tetragonal VIr by DFT (r2SCAN) -> volume 14 A^3/atom [experiment: volume 13.79 Å³/atom (diffraction)]
MgNb2B6 (P6/mmm) by PET-OMat-S (machine-learned potential) -> volume 9 A^3/atom